Computed values

HISS predicts that SnGe₂Si₂ in R3m, No. 160 has a calculated lowest direct band-gap energy E_dir of 0.865 eV.
r²SCAN gives Sr4BiTe2Br in I4/mmm a calculated lowest direct band-gap energy E_dir of 1.375 eV.
HSE06+D3(BJ) gives TaNbO₂Br₄I₂ in Cm, No. 8 (ε_[001] = -0.8%, uniaxial) a calculated lowest direct band-gap energy E_dir of 1.831 eV.
B3PW91 gives In2As2STe5 in R3m a calculated lowest direct band-gap energy E_dir of 1.308 eV.
revTPSS predicts that Al₆P₃AsSb₂ in P3m1, No. 156 (ε_[0001] = -0.5%, uniaxial) has a calculated lowest direct band-gap energy E_dir of 0.271 eV.
DFT-LDA predicts that CsK₃H₄ in I4/mmm, No. 139 ((001) biaxial strain, ε = +1.6%) has a calculated lowest direct band-gap energy E_dir of 2.115 eV.
GGA-PBEsol gives CdMgSSe in P3m1 a calculated lowest direct band-gap energy E_dir of 1.234 eV.
DFT-LDA predicts that Ag₂CdS₄ in I4₁/a, No. 88 (remark: doubtful: the gap is so narrow that the bands may be crossed or inverted) has a calculated lowest direct band-gap energy E_dir of 0.346 eV.
DFT-LDA predicts that S in Cmme (at 0.5 GPa) has a calculated lowest direct band-gap energy E_dir of 0.736 eV.
HSE06+D3(BJ) predicts that LaSc₂Br₃At₆ in Cm, No. 8 has a calculated lowest direct band-gap energy E_dir of 1.918 eV.
GLLB-SC gives wurtzite-kesterite Ag₂ZnSnS₄ (+1.5% biaxial strain in (001), no Poisson relaxation) a calculated lowest direct band-gap energy E_dir of 1.778 eV.
DD-RSH-CAM gives Mg₃CdO₄ in P4/mmm, No. 123 a calculated lowest direct band-gap energy E_dir of 5.633 eV.
HSE gives Mg₂PbGeP₄ in I4̄, No. 82 a calculated lowest direct band-gap energy E_dir of 1.758 eV and a directionally averaged hole effective mass (harmonic mean) of 0.382 mₑ.
DD-r2SCANH gives LaBiO₂Br₂ in P4mm, No. 99 (at the lattice parameters of LaBiO₂Cl₂) a calculated lowest direct band-gap energy E_dir of 3.796 eV.
HSE predicts that NbVO₅ in P4/nmm, No. 129 has a calculated lowest direct band-gap energy E_dir of 3.159 eV.
DD-RSH-CAM predicts that BaC2 in C2/c has a calculated lowest direct band-gap energy E_dir of 4.865 eV.
HSE predicts that Rb₂PbCd₂Se₄ in C2/m, No. 12 has a calculated lowest direct band-gap energy E_dir of 2.538 eV.
HSE06+D3 predicts that LaHBr₂ in R3m, No. 160 (at the lattice parameters of LaHCl₂) has a calculated lowest direct band-gap energy E_dir of 4.742 eV.
PBEsol0 gives MgHg₃SSe₂Te in Cm, No. 8 (+2.4% biaxial strain in (100), no Poisson relaxation) a calculated lowest direct band-gap energy E_dir of 1.113 eV.
QSGW predicts that Sc₂AlN₃ in I4/mmm, No. 139 has a calculated lowest direct band-gap energy E_dir of 1.972 eV.
PBEsol+D3(BJ) predicts that MgCd₂HgS₄ in I4̄2m, No. 121 ((001) biaxial strain, ε = +0.5%) has a calculated lowest direct band-gap energy E_dir of 1.020 eV.
In experiments on Li3TaO4 (alloy, Fm-3m), the smallest direct gap is 4.95 eV (diffuse reflectance). optB86b-vdW predicts that Li₃TaO₄ in I4̄2m, No. 121 has a calculated lowest direct band-gap energy E_dir of 5.621 eV.
In experiments on PbI2 (P-3m1), the band gap is 2.32 eV (298 K, direct). DD-RSH-CAM predicts that PbI₂ in Pnma, No. 62 has a calculated lowest direct band-gap energy E_dir of 3.367 eV.
r²SCAN gives Ga₂GeSe in I4̄2d, No. 122 (external pressure of 8 GPa) a calculated lowest direct band-gap energy E_dir of 1.511 eV.